Computed values

1. GaIn2Sc2N5 [R3m, no. 160]: WC theoretical band gap Eg 1.6 eV
2. Ga5ScN6 [Cm, no. 8]: r2SCAN meta-GGA theoretical band gap Eg 2.6 eV
3. AlAu5 [Cmmm, no. 65]: HSE12s theoretical band gap Eg 0.0 eV
4. GaCuBeS3 [Cm, no. 8], using the BeCuGaSe3 cell parameters: revPBE0+SOC theoretical band gap Eg 2.6 eV
5. W2MoN6 [C222, no. 21]: DFT (PBEsol) theoretical band gap Eg 0.7 eV
6. Al3NP2 [P3m1, no. 156]: DFT-LDA (remark: doubtful: the gap is so narrow that the bands may be crossed or inverted) theoretical band gap Eg 0.1 eV
7. ordered MoSe0.5Te1.5 [Pm, no. 6], uniaxially strained by +1.5% along [100]: HSE06+D3(BJ) theoretical band gap Eg 0.0 eV
8. cubic perovskite strontium ferrate(IV), uniaxially strained by +4.5% along [001]: r2SCAN+SOC theoretical band gap Eg 0.0 eV; vs measured: SrFeO3 (Pm-3m): band gap 0.0 eV (film, ellipsometry)
9. In3LiSc3Si2 [P-62m, no. 189]: HSE06 hybrid DFT theoretical band gap Eg 0.0 eV
10. B2Al4P5As [P3m1, no. 156], +1.5% biaxial strain in (0001), no Poisson relaxation: HSE06 hybrid DFT theoretical band gap Eg 1.4 eV
11. Hf2GaP [P63/mmc]: r2SCAN-L theoretical band gap Eg 0.0 eV
12. B5PAsSb3 [R3m, no. 160], +1.5% biaxial strain in (10-10), no Poisson relaxation: r2SCAN meta-GGA theoretical band gap Eg 0.6 eV
13. GaIrTiBa [F-43m, no. 216]: PBEsol+DMFT theoretical band gap Eg 0.0 eV
14. CaMgS2 [R-3m, no. 166]: DFT (PBEsol) theoretical band gap Eg 2.6 eV
15. Bi2WO6 [Aea2]: HSE06 hybrid DFT theoretical band gap Eg 3.3 eV
16. Cs2LiSbCl6 [Fm-3m], on the lattice of Cs2LiYCl6: DFT (PBEsol) theoretical band gap Eg 2.8 eV
17. NiZnAs [F-43m]: PBEsol+DMFT theoretical band gap Eg 0.0 eV
18. CuRhMg4 [I422, no. 97]: OFR2 theoretical band gap Eg 0.0 eV
19. AgHfY [P21/m, no. 11]: HSEsol theoretical band gap Eg 0.0 eV
20. monoclinic zirconia, at 15 GPa: revTPSS theoretical band gap Eg 4.4 eV; vs measured: ZrO2 (P21/c) at ambient pressure: band gap 5.5 eV
21. MoPt2-type VPt2 [Immm], -2.25% biaxial strain in the (010) plane, other dimensions held: WC theoretical band gap Eg 0.0 eV
22. AlGa2Y2N5 [R3m, no. 160]: HSE06 hybrid DFT theoretical band gap Eg 2.6 eV
23. SnHf3CGe3 [P3m1], on the lattice of SnPb3CGe3: HISS+SOC theoretical band gap Eg 0.0 eV
24. Sr3V2O8 [R-3m], +3% biaxial strain in the (10-10) plane: HSE06 hybrid DFT theoretical band gap Eg 5.2 eV; vs measured: unstrained Sr3V2O8 (R-3m): band gap 3.75 eV (powder, UV-vis diffuse reflectance)